r2SCAN+rVV10 predicts that the lead titanium oxide Pb2TiO6 [C2/c] has a calculated bandgap of 1.04 eV.
When Ca2Sb2O7 (Imma) is measured, the optical gap is 4.5 eV (from a Tauc plot, at an unstated temperature, by diffuse reflectance, on a powder). HSE06 gives Ca2Sb2O7 [P21] a calculated bandgap of 2.09 eV.
r2SCAN+U predicts that the indium titanium fluoride InTiF4 [P2_1/c] has a calculated bandgap of 2.22 eV.
HSE06 predicts that BBeH4 [C2/m] has a calculated bandgap of 4.77 eV.
r2SCANh predicts that Li3N7OTc4 [P6_3mc] has a calculated bandgap of 0.53 eV.
HSE06 gives KFeO2 [P31c] a calculated bandgap of 3.58 eV.
r2SCAN+rVV10 gives PtSn3O5 [Pm] a calculated bandgap of 0.00 eV.
HSE06 predicts that Cd4In2Li5S12V [P-4] has a calculated bandgap of 1.62 eV.
r2SCAN+U+rVV10 predicts that the nickel tin oxide Ni3SnO5 [P3] has a calculated bandgap of 2.25 eV.
HSE06 gives B2O5Si [Pbam] a calculated bandgap of 8.40 eV.
r2SCAN+rVV10 predicts that the bismuth aluminum selenide BiAl2Se5 [C2/c] has a calculated bandgap of 2.02 eV.
r2SCAN gives the zirconium nitride Zr3N [P-31m] a calculated bandgap of 0.00 eV.
DD-r2SCANH with spin-orbit coupling predicts that Cs2Cu2Te7Se [P21] has a calculated bandgap of 1.11 eV.
r2SCAN+U predicts that the yttrium iron scandium oxide YFeSc2O6 [Pnma] has a calculated bandgap of 3.31 eV.
r2SCAN gives the lanthanum gold ruthenium oxide LaAuRuO4 [P2/c] a calculated bandgap of 0.00 eV.
r2SCAN+rVV10 gives the radium telluride RaTe3 [P4_2/ncm] a calculated bandgap of 0.79 eV.